Calculated properties

As measured, SiO2 (C2221) has a volume of 15.08 Å³/atom (diffraction). orthorhombic tridymite (SiO$_2$) (C222$_1$) was studied in DFT-PBEsol, where its average volume per atom equals 15.3 Å³ per atom.
Within DFT-PBEsol, the (1 1 0) surface plane of ZrTiSi$_4$ (F222) (6.4 Å thick film) is found to have a DOS within ~0.2 eV of E$_F$ of 0.555 states/eV per atom.
Si substituting for As (next to 4 Nb and 2 Ta) in TaNb3As2P2 (Pmm2) (25% Si) was studied in DFT-PBEsol (remark: doubtful), where its DOS within ~0.4 eV of E$_F$ equals 0.339 states/eV per atom.
$\mathrm{Se_{As}}$ (next to 2 Ga and 2 In) in In$_2$Ga$_3$PAs$_4$ (I-4m2) (doped with 12.5% selenium) was studied in DFT-PBE, where its calculated E$_{LUMO}$ − E$_{HOMO}$ equals 0.000 eV.
Neutral $\mathrm{V_{Mg}}$ in CdMgTe$_2$ (P3m1) (vs. pure elements, 36 atoms/cell) was studied in DFT-PBEsol, where its formation energy E$_f$ equals 3.74 eV.
The (1 0 0) surface plane of InGaAlSb$_3$ (Imm2) (4.4 Å thick film) was studied in PBEsol+D3 (remark: doubtful: it includes the strain energy of another functional's geometry), where its surface formation energy equals 0.60 J/m^2.
Within DFT-PBE, a neutral Al vacancy (next to 8 Al, 1 Nb and 3 Ti) in TiNbAl6 (C2/m) (24-atom cell) is found to have a DOS within ~0.4 eV of E$_F$ of 0.488 states/eV per atom.
The (11-20) surface of VC (P-6m2) (5.6 Å film) was studied in DFT-PBEsol, where its mean NN distance equals 1.952 Å, its distance between the top and bottom atomic planes of the slab equals 3.972 Å and its minimum atomic pair distance r$_{min}$ equals 1.885 Å.
W$_2$MoSi$_6$ (C2/m) was studied in DFT (r2SCAN), where its DOS within ~0.4 eV of E$_F$ equals 0.097 states/eV per atom.
Within PET-OMAD-S (machine-learned potential), In$_2$GaAlN$_4$ (Pm) is found to have an average volume per atom of 13.0 Å³ per atom.
Within DFT-PBEsol, the (1 0 0) surface plane of Mo$_2$CoS$_4$ (C2/m) (11.3 Å thick film) is found to have an electron work function of 3.92 eV.
Within DFT (LDA), the (100) surface of TiAl4 (C2/m) (7.2 Å film) (remark: doubtful: it includes the strain energy of another functional's geometry) is found to have a surface formation energy of 1.62 J/m^2.
$\mathrm{C_{N}}$ (site 1 of 8) in Ge$_3$Si$_3$N$_8$ (Pm) (doped with 12.5% carbon) was studied in DFT-PBE (remark: doubtful), where its net spin magnetic moment per cell equals 0.109 μ_B and its maximum spin magnetic moment on a single atom equals 0.044 μ_B.
Within optB88-vdW, $\mathrm{I_{Se}}$ (site 1 of 3) in NbMoSSe$_3$ (P3m1) (1-in-12 replacement) is found to have a substitutional energy of 0.69 eV.
In the lab, the (110) surface of Nb (Im-3m) shows a work function of 4.96 eV (single crystal, (110) face, Kelvin probe force spectroscopy). The (110) surface of Nb (Im-3m) (9.4 Å film) was studied in DFT-PBEsol, where its electron work function equals 4.61 eV.
Within AM05, YSc7N8 (C2/m) is found to have a DOS within ~0.4 eV of E$_F$ of 0.042 states/eV per atom.
Within DFT (LDA), the (1 1 0) surface plane of SrSi$_2$ (I4$_1$/amd) (4.6 Å thick film) is found to have an electron work function of 3.23 eV.
Experimentally, MoSSe (P3m1) has an optical gap of 1.78 eV (film, 1 layer, 0 K, photoluminescence of the neutral exciton). A sheet of MoSSe (P-3m1) (2L) was studied in DFT-PBEsol, where its calculated band gap equals 0.84 eV.
$\mathrm{Sb_{Si}}$ (10-fold site) in CoNiSi$_4$ (Pmmn) (1-in-16 replacement) was studied in SevenNet-l3i5 (machine-learned potential), where its substitutional energy equals 1.61 eV.
When NbAl3 (phase not stated) is measured, the band gap is 0 eV (metallic, no gap). Within optB88-vdW, D022 NbAl$_3$ (I4/mmm) is found to have a calculated band gap of 0.00 eV.
Experiment gives GeO2 (rutile, P42/mnm) a work function of 5.5 eV. The (0 0 1) surface plane of GeO$_2$ (I4$_1$/amd) (11.4 Å thick film) was studied in PBE+D3, where its electron work function equals 6.87 eV.
Within DFT-PBEsol, the (11-20) surface of In3GaP4 (R3m) (4.1 Å film) is found to have a surface formation energy of 0.56 J/m^2.
Within DFT (r2SCAN), the (11-20) surface plane of GaBSb$_2$ (R3m) (8.0 Å thick film) is found to have an E$_{vac}$ − E$_{VBM}$ of 4.81 eV.
Measurements on Fe (fcc, Fm-3m) find a mean surface energy of 2.2 J/m². Within DFT-PBE, the (1 1 0) surface plane of fcc Fe (7.4 Å thick film) is found to have a surface formation energy of 2.52 J/m^2.
Within r²SCAN+D3(BJ), Li$_2$Mg (Cmcm) is found to have a calculated band gap of 0.00 eV.
MgZnSiO$_4$ (I2$_1$2$_1$2$_1$) was studied in MACE-MPA-0+D3(BJ) (machine-learned potential), where its ΔE$_f$ equals -2.60 eV/atom.
Experiment gives ZnO (P63mc) an ionisation energy of 7.92 eV. The (1 1 0) surface plane of zincblende ZnO (9.7 Å thick film) was studied in HSE06@PBE, where its E$_{vac}$ − E$_{VBM}$ equals 7.52 eV.
Within PBEsol+D3(BJ), the (110) surface of gamma-CuBr (F-43m) (6.1 Å film) (remark: doubtful: it includes the strain energy of another functional's geometry) is found to have a surface formation energy of 0.25 J/m^2.
Neutral $\mathrm{H_{i}}$ in ZrN (P6$_3$/mmc) ((0001) biaxial strain ε = +0.8%, 36-atom cell, Zr-rich limit) was studied in PET-OMAD-S (machine-learned potential), where its formation energy E$_f$ equals 0.47 eV.
Fe$_2$Si (I4/mmm) was studied in DFT (r2SCAN), where its calculated band gap equals 0.00 eV.
As measured, NaNbO3 (Pbcm) has a smallest direct gap of 4.45 eV (295 K, spectroscopic ellipsometry). Within HSE06@PBE, N-phase NaNbO$_3$ is found to have a calculated direct band gap of 4.634 eV.
Within DFT (LDA), ThS$_3$ (P2$_1$/m) is found to have an average volume per atom of 24.2 Å³ per atom.